Simulation summary

Formula; Space group; System; Method; Calculated band gap [eV]; experiment
hexagonal diamond Si; P6_3/mmc, No. 194; +0.5% biaxial strain in the (10-10) plane; DFT (PBE); 0.4; unstrained Si (4-layer polytype, P63/mmc): band gap 1.2 eV (optical transmission)